HfZrVN3 [Imm2, no. 44], (001) biaxial strain, ε = +2% / GGA-PBE / N(E) within ~0.2 eV of E_F 0.439 states/eV per atom / spin polarization near the Fermi level 22.37 % / largest local spin magnetic moment μ_spin 1.219 μB
FeB-type titanium monosilicide, -2% [100] uniaxial strain / DFT-LDA / unit-cell edge length a 6.279 Å / unit cell dimension b 3.624 Å / lattice parameter c 4.949 Å / mass density 4.479 g/cm³ / mean nearest-neighbour distance 2.456 Å / shortest bond length from Ti to its first coordination sphere 2.528 Å [experiment: TiSi (Pnma): a = 6.55, b = 3.64, c = 4.99 Å (published cell of synthetic TiSi, on the paper's own axes); unstrained TiSi (Pnma): density 4.21 g/cm³ (X-ray)]